First-principles data

cubic lead titanium oxide was studied in DFT (LDA), where its volume equals 11.8 Å³ per atom. In the lab, PbTiO3 (P4mm) shows a volume of 12.63 Å³/atom (diffraction). Within PET-OMat-S (machine-learned potential), Al2Co3Pt3 in No. 47 is found to have a volume of 13.4 Å³ per atom. Within DFT-r2SCAN, Co3Mg2Ti2 in No. 160 is found to have a volume of 14.9 Å³ per atom. Heusler NbCo2Al in Fm-3m (at 8 GPa) was studied in PET-OMat-S (machine-learned potential), where its volume equals 12.8 Å³ per atom. As3B7N2P2 in No. 8 was studied in DFT-PBEsol, where its volume equals 10.6 Å³ per atom. Within HSE06+D3, CaI6Sr2 in No. 12 is found to have a volume of 45.9 Å³ per atom. Within DFT-PBEsol, hexagonal tricobalt nitride is found to have a volume of 9.2 Å³ per atom. Within DFT-r2SCAN, NaCrHfTe4 in Cm (spins alternating (010) planes) is found to have a volume of 31.4 Å³ per atom. Within DFT-PBEsol, FeIr3 in No. 221 (biaxially strained by +0.75% in the (111) plane) is found to have a volume of 13.5 Å³ per atom. MgO8Zn7 in No. 8 (biaxially strained by +0.8% in the (100) plane) was studied in DFT-r2SCAN, where its volume equals 11.9 Å³ per atom. In4PdZn in No. 123 was studied in vdW-DF3-opt2, where its volume equals 22.6 Å³ per atom. MoPt2S12Sn2W in No. 5 was studied in rev-vdW-DF2, where its volume equals 21.0 Å³ per atom. Within DFT-PBEsol, CuMoRh4 in No. 97 is found to have a volume of 14.1 Å³ per atom. Within vdW-DF, Mg2O7Zn5 in No. 44 (ordered, space group Imm2, 29% unlike pairs) is found to have a volume of 12.8 Å³ per atom. Ta4Al23 in P63/mmc was studied in SevenNet-0 (machine-learned potential), where its volume equals 17.3 Å³ per atom. Within vdW-DF3-opt1, C18H10F2N2O4 in No. 2 is found to have a volume of 9.7 Å³ per atom. In the lab, it shows a volume of 10.92 Å³/atom (293 K, diffraction). AlAsIn4P4 in No. 160 (biaxially strained by -2% in the (11-20) plane) was studied in DFT-r2SCAN, where its volume equals 24.5 Å³ per atom. Within SCAN+rVV10, Sr2Sc2O5 in P4/mmm (-2% uniaxial strain along [100]) is found to have a volume of 14.4 Å³ per atom. Nb5Sn2V in No. 115 was studied in DFT-r2SCAN, where its volume equals 18.1 Å³ per atom. Within rVV10, Hf3S4Te2 in C2/m is found to have a volume of 26.8 Å³ per atom. Within HSE06+D3, In4S2SeTe in No. 1 is found to have a volume of 30.4 Å³ per atom. Within DFT-PBEsol, Co4CuSe8 in F-43m (+2.4% uniaxial strain along [001]) is found to have a volume of 18.1 Å³ per atom. 2H beta-CCuNS was studied in DFT-HSE06, where its volume equals 17.9 Å³ per atom. As measured, CCuNS (Pbca) has a volume of 16.53 Å³/atom (diffraction). Within r2SCAN+rVV10, Al2CoPd6 in No. 69 (remark: not the ground state) is found to have a volume of 14.0 Å³ per atom.